{"formula": "cubic PbAg", "sg": "Pm-3m", "xc": "PBEsol", "electronic DOS in a window of about ±0.2 eV centered on the Fermi energy [states/eV per atom]": 0.372, "average Fermi velocity [10⁵ m/s]": 10.80}
{"formula": "orthorhombic NiCoGeSi", "sg": "Pmm2", "case": "Cu incorporated on the Ni sublattice, 25% Cu", "xc": "PBEsol", "remark": "doubtful: the average over energy may be far from the value at the Fermi level itself, and can even change the other way", "electronic DOS in a window of about ±0.4 eV centered on the Fermi energy [states/eV per atom]": 0.485}
{"formula": "trigonal In3PAsSb", "sg": "P3m1", "xc": "SevenNet-0 (machine-learned potential)", "ΔEf [eV per atom]": -0.2}
{"formula": "tetragonal TlNi2S2", "sg": "I4/mmm", "xc": "PBEsol", "length of lattice vector a [Å]": 3.717, "unit-cell parameter c [Å]": 12.54, "crystal density [g/cm³]": 7.397, "average nearest-neighbor distance ⟨dNN⟩ [Å]": 2.426, "minimum nearest-neighbour distance [Å]": 2.218, "measured": "a = 3.792 Å (X-ray diffraction)"}
{"formula": "Pb5SSe2Te2", "sg": "R3m", "xc": "vdW-DF-C09", "computed energy gap [eV]": 0.5}
{"formula": "rhombohedral Tl3NS3", "sg": "R3m", "xc": "LDA", "volume [Å^3/atom]": 22}
{"formula": "CdZn4O5", "sg": "Cm", "xc": "SevenNet-0 (machine-learned potential)", "incompressibility [GPa]": 122}
{"formula": "orthorhombic SnSSe (110) surface", "sg": "Imma", "case": "8.0 Å film", "xc": "LDA", "conduction band minimum below the vacuum level [eV]": 5.2}
{"formula": "tetragonal BiOCl", "sg": "P4/nmm", "case": "2D form, 2 layers", "xc": "HSE06@PBE", "E_vac − E_VBM [eV]": 8.2}
{"formula": "Cu", "case": "(001) film, about 11 Å thick, with Pt for the outermost Cu", "xc": "optB86b-vdW", "electronic DOS in a window of about ±0.2 eV centered on the Fermi energy [states/eV per atom]": 0.673}
{"formula": "trigonal Ga3P2As (11-20) surface", "sg": "P3m1", "case": "3.9 Å film", "xc": "PBEsol", "surface energy γ [J m⁻²]": 0.6}
{"formula": "Ir2ZnB2", "sg": "I4/mmm", "case": "(101) surface, 5.8 Å film", "xc": "PBEsol", "workfunction [eV]": 4.7}
{"formula": "hexagonal PtMn3", "sg": "P63/mmc", "xc": "PBEsol", "computed energy gap [eV]": 0.0, "measured": "PtMn3 (cubic L1_2, Pm-3m): band gap = 0 eV (metallic, no gap)"}
{"formula": "C15 V2Hf", "case": "Ti incorporated on the vanadium sublattice, 1 in 16", "xc": "MACE-MPA-0 (machine-learned potential)", "substitution energy [eV]": 0.2}
{"formula": "trigonal Zr2HfCN2", "sg": "P3m1", "xc": "PET-OMat-S (machine-learned potential)", "incompressibility [GPa]": 232}
{"formula": "monoclinic PtNi7GeSi3", "sg": "Pm", "xc": "PBE", "mean interatomic distance between nickel and its 13 nearest neighbouring atoms [Å]": 2.618, "mean interatomic distance between platinum and its 13 nearest neighbouring atoms [Å]": 2.684}
{"formula": "orthorhombic IrTiO4", "sg": "Cmmm", "xc": "r2SCAN+SOC", "electronic DOS in a window of about ±0.4 eV centered on the Fermi energy [states/eV per atom]": 0.350}
{"formula": "rhombohedral Ga2NP (11-20) surface", "sg": "R3m", "case": "5.3 Å film", "xc": "vdW-DF-cx", "conduction band minimum below the vacuum level [eV]": 4.4}
{"formula": "tetragonal Rh2BaAsP", "sg": "I4mm", "xc": "PBEsol", "electronic DOS in a window of about ±0.2 eV centered on the Fermi energy [states/eV per atom]": 0.628}
{"formula": "monoclinic NbAlO4 (100) surface", "case": "11.6 Å film", "xc": "HSE06@PBE", "E_vac − E_VBM [eV]": 9.0}
{"formula": "orthorhombic GaIn2AlSe4", "sg": "I222", "xc": "PET-OMat-S (machine-learned potential)", "remark": "doubtful: the cell and its end members may not have kept one structure", "formation energy referenced to the I-42m phases of In3GaSe4 and Al3GaSe4 [meV atom⁻¹]": 88.08}
{"formula": "O3-type CoNaO2 (11-20) surface", "case": "5.8 Å film", "xc": "PBE", "conduction band minimum below the vacuum level [eV]": 3.1}
{"formula": "orthorhombic Al4ZnAg2Pd", "sg": "Amm2", "xc": "PBEsol", "length of lattice vector a [Å]": 8.195, "unit cell dimension b [Å]": 2.955, "unit-cell parameter c [Å]": 10.31, "crystal density [g/cm³]": 6.590, "average nearest-neighbor distance ⟨dNN⟩ [Å]": 2.628, "minimum nearest-neighbour distance [Å]": 2.565}
{"formula": "monoclinic Ge4O2SeTe", "sg": "Pm", "xc": "rVV10", "volume [Å^3/atom]": 22}